DFT results

Crystal & Space group & Case & Theory & Result & observed \\
\hline
orthorhombic KCNS & - & oxygen incorporated on the nitrogen sublattice, substituted fraction x = 1/8 & r2SCAN meta-GGA & substitution energy -0.65 eV & - \\
ordered GeS$_{0.5}$Te$_{0.5}$ & Cm & antimony incorporated on the germanium sublattice (site 1 of 2), substituted fraction x = 1/18 & PET-OMat-S (machine-learned potential) & substitution energy 0.44 eV & - \\
AlB3N4 & Amm2 & - & HSE06@PBE & calculated widest gap near the Fermi level 4.619 eV; calculated gap between filled and empty levels 4.619 eV & - \\
monoclinic GaAlO3 & C2/m & (100) surface, 11.7 Å film & DFT (PBE) & electron affinity 3.67 eV & - \\
NaRbHI(110) surface & P4mm & film thickness 6.1 Å & AM05 & ionization energy 4.21 eV & - \\
B2 KCl & Pm-3m & (110) surface, 10.9 Å film & PBE+D4 & surface energy 0.27 J/m2 & KCl (Fm-3m): surface energy 0.11 J/m² (298 K) \\
SnZrSe$_{4}$ & P2/m & - & DFT-LDA & density of states within about 0.2 eV of the Fermi level 0.263 states/eV per atom & - \\
CrB-type NbB & - & - & DFT (PBEsol) & density of states within about 0.2 eV of the Fermi level 0.236 states/eV per atom; mean Fermi velocity 5.987 10⁵ m/s & - \\
Mn$_{3}$Ge(111) surface & Pm$\bar{3}$m & film thickness 8.3 Å & DFT (PBE) & work function 4.28 eV & - \\
MgZnO2 & R-3m & - & PBE+D3 & calculated smallest direct gap 2.760 eV & MgZnO2 (alloy, P63mc): band gap 4.5 eV (film) \\
CoSbO$_{4}$(110) surface & Imma & film thickness 4.2 Å & PBE+rVV10L & electron affinity 5.20 eV & - \\
SbVSe$_{4}$ & P$\bar{6}$m2 & titanium incorporated on the vanadium sublattice, substituted fraction x = 1/4 & DFT-LDA & density of states within about 0.4 eV of the Fermi level 0.590 states/eV per atom; spin polarisation near the Fermi level 1.26 %; net spin moment of the cell 3.321 μB; largest spin moment on one atom 0.941 μB & - \\
WMo3 & R-3m & - & DFT (PBEsol) & volume 15.4 Å³/atom & - \\
ordered Hf$_{0.25}$Zr$_{0.25}$Ti$_{0.5}$N & R$\bar{3}$m & neutral nitrogen monovacancy (next to 3 Hf and 3 Ti), 32-atom supercell, elemental reference states & DFT (PBE) & defect formation energy 2.88 eV & - \\
TiNb & Cmmm & (100) surface, 6.5 Å film & DFT (PBE) & mean distance to the nearest neighbour 2.762 Å; distance between the film's outermost nuclei 4.673 Å; shortest distance between two atoms 2.755 Å & - \\
ZnBaF$_{4}$ & Cmc2$_{1}$ & - & r2SCAN meta-GGA & lattice constant a 4.212 Å; lattice constant b 14.50 Å; lattice constant c 5.822 Å; density 5.206 g/cm³; mean distance to the nearest neighbour 2.107 Å; shortest distance between two atoms 1.964 Å & a = 4.197, b = 14.551, c = 5.842 Å (200 K, diffraction, on the paper's own axes) \\